Crystal; Space group; Case; observed; Theory; Remark; Result
rhombohedral Nb4W2CoNi; #166; (0001) in-plane biaxial strain of +2%; -; LDA; -; magnetic moment 0.08 μB per atom
TaRu; P4/mmm; -1% biaxial strain in the (100) plane; -; r²SCAN; -; "DOS within ~0.2 eV of E_F 0.930 states/eV per atom; average v_F 5.043 10⁵ m/s; E(ε) − E(0) 4.098 meV atom⁻¹; average in-plane stress (tensile positive) -4.005 GPa"
CmPt2; Fd-3m; -; -; PBEsol; -; magnetic moment 2.31 μB per atom
Ba3Nb2TiO9; P-3m1; -; -; SCAN; -; DOS within ~0.4 eV of E_F 0.240 states/eV per atom
tetragonal Fe5CoNi2; #139; (001) in-plane biaxial strain of +2%; -; PBEsol; -; mean atomic volume 11.1 Å³ per atom
Sb7PS12; Pm; -; -; GW (G0W0@PBEsol); -; calculated E_g (direct) 1.473 eV
orthorhombic Pb2MgZnS4; #47; same cell size and shape as Pb2MgZnSe4; -; HSE06; -; DOS within ~0.2 eV of E_F 0.056 states/eV per atom
trigonal Zr3S2Te4; #156; -; -; HSE06+D3(BJ); -; DOS within ~0.2 eV of E_F 0.093 states/eV per atom
Zn3SnHg2S6; P1; -; -; AM05; -; calculated E_g (direct) 1.391 eV
double perovskite Ba2DySbO6; -; -; band gap = 4.52 eV (UV-Vis reflectance); r²SCAN; -; calculated energy band gap 0.00 eV
orthorhombic Co10NiPtAl4; #44; uniaxial strain ε = -3% along [100]; -; EAM (force field); -; mean atomic volume 12.3 Å³ per atom
MnPt4Li3; Pmmm; -; -; r²SCAN; -; calculated energy band gap 0.00 eV
tetragonal AgAlSiTe4; #82; +2.4% strain along [001], no Poisson relaxation; -; LAK; doubtful; directional harmonic mean hole mass ⟨1/m_h*⟩⁻¹ 1.078 m_e
cubic Ca2AlTaO6; #225; -; -; PBEsol; -; "median energy of optical excitations 7.610 eV; Hill-averaged Poisson ratio 0.257; polycrystalline longitudinal sound velocity 7.701 km/s; v_t (polycrystal) 4.404 km/s; θ_D^el 649.7 K"
As4Te3; R-3m; -; -; r²SCAN+D3(BJ); -; DOS within ~0.4 eV of E_F 0.195 states/eV per atom
triclinic Sr2Te3; #2; -; -; r²SCAN+D3(BJ); -; mean atomic volume 37.2 Å³ per atom
tetragonal CdSn2Te3; #139; -; -; vdW-DF2; -; DOS within ~0.2 eV of E_F 0.205 states/eV per atom
InAl2GaAs2Bi2; Cm; -; -; LDA; doubtful: it includes the strain energy of another functional's geometry; formation energy -0.09 eV/atom
HgPbMn2Te4; C2/m; -; -; LDA; -; calculated energy band gap 0.00 eV
rhombohedral CsS3Cl; #160; -; -; PBEsol; -; formation energy -0.40 eV/atom
rhombohedral Bi4SSeTe4; #160; +2% strain along [11-20], no Poisson relaxation; -; r²SCAN+rVV10; -; "E(ε) − E(0) 2.951 meV atom⁻¹; uniaxial stress (+ tensile, − compressive) 1.466 GPa"
trigonal Hf6CN2; #162; -1.5% biaxial strain parallel to (10-10), zero out-of-plane strain; -; HSE06; -; "DOS within ~0.2 eV of E_F 0.608 states/eV per atom; E(ε) − E(0) 10.42 meV atom⁻¹; average in-plane stress (tensile positive) -7.137 GPa"
tetragonal Au2AlBSe4; #82; same cell size and shape as Ag2AlBSe4; -; r²SCAN; -; CBM effective mass 0.09 m_e
PuCoC2; Amm2; -; -; PBEsol; -; "unit-cell edge length a 3.558 Å; lattice parameter b 4.488 Å; lattice parameter c 5.867 Å; volumetric mass density 11.59 g/cm³; nearest-neighbor distance averaged over all atoms 1.832 Å; smallest first-neighbour distance of plutonium 2.611 Å"
MnSO4; Cmcm; +4.5% shear strain between [010] and [100]; -; PBEsol; -; magnetic moment 0.83 μB per atom
trigonal W5VN6; #156; -; -; rev-vdW-DF2; -; DOS within ~0.4 eV of E_F 0.699 states/eV per atom
monoclinic C14H24CoN2O15As4; #15; -; -; TASK; -; maximum spin magnetic moment on a single atom 2.746 μB
monoclinic ZrPt2Se6; #12; (001) in-plane biaxial strain of +1.2%; -; HSE06+D3; -; maximum distance from Pt to its first-shell neighbors 2.565 Å
delta-WC; -; -; -; LAK; -; DOS within ~0.2 eV of E_F 0.118 states/eV per atom
tetragonal VCrPt6; #123; (001) in-plane biaxial strain of +1.5%; -; HSE06; doubtful: the cells may be in different spin or electronic states, so their differences needn't come from the stated change; "DOS within ~0.2 eV of E_F 0.515 states/eV per atom; spin polarisation near the Fermi level 34.93 %; maximum spin magnetic moment on a single atom 3.528 μB; E(ε) − E(0) -4.624 meV atom⁻¹; average in-plane stress (tensile positive) 4.149 GPa"
tetragonal Ba2Cu4Sn3Bi; #115; (100) in-plane biaxial strain of -1%; -; r²SCAN; doubtful; DOS within ~0.2 eV of E_F 0.518 states/eV per atom
L12 Fe3Ga; -; -; Fe3Ga (Fm-3m): ordered moment = 2.18 μB (for Fe, 298 K, site D); AM05+SOC; -; "DOS within ~0.2 eV of E_F 0.504 states/eV per atom; maximum spin magnetic moment on a single atom 2.353 μB; largest magnitude of the atomic orbital moment μ_L 0.066 μB"